{"formula": "BiO2", "sg": "C2/c", "xc": "HSE06+D3", "magnetization M [Bohr magnetons per atom]": 0.00}
{"formula": "BaSi2O5", "sg": "Pnma, no. 62", "xc": "PBEsol ΔSCF, scaled to measurement", "estimated energy of the first Ce³⁺ 4f–5d absorption band [eV]": 4.09}
{"formula": "Y3Pd", "sg": "Pnma", "case": "(031) surface", "xc": "r2SCAN", "γ_surf [J/m^2]": 1.07}
{"formula": "orthorhombic perovskite HfSrO3", "sg": "Pnma, no. 62", "case": "(101)-oriented surface", "xc": "r²SCAN+rVV10", "γ_surf [J/m^2]": 1.52}
{"formula": "Ni2NdGe2", "sg": "I4/mmm, no. 139", "case": "(105)-oriented surface, non-spin-polarized", "xc": "r2SCAN", "γ_surf [J/m^2]": 1.31}
{"formula": "SnLa3O6", "sg": "R3, no. 146", "xc": "r2SCAN", "formation enthalpy [eV/atom]": -3.13}
{"formula": "Ti8Al7LiN16", "sg": "P-1, no. 2", "case": "(01-3)-oriented surface", "xc": "r2SCAN", "workfunction [eV]": 2.82}
{"formula": "Ta3LuO9", "sg": "P21, no. 4", "xc": "r2SCAN", "volume per atom [Å³/atom]": 12.1}
{"formula": "ScFeSi", "sg": "Pnma", "case": "(201) surface", "xc": "r2SCAN", "γ_surf [J/m^2]": 2.04}
{"formula": "CuLaSe2", "sg": "P3m1, no. 156", "xc": "HSE06", "theoretical bandgap energy [eV]": 2.17}
{"formula": "ThSiSe", "sg": "I4/mmm, no. 139", "xc": "r²SCAN+rVV10", "magnetization M [Bohr magnetons per atom]": 0.00}
{"formula": "Nb2Ru3Ge2", "sg": "R3m", "case": "(11-20) surface", "xc": "r2SCAN", "workfunction [eV]": 4.31}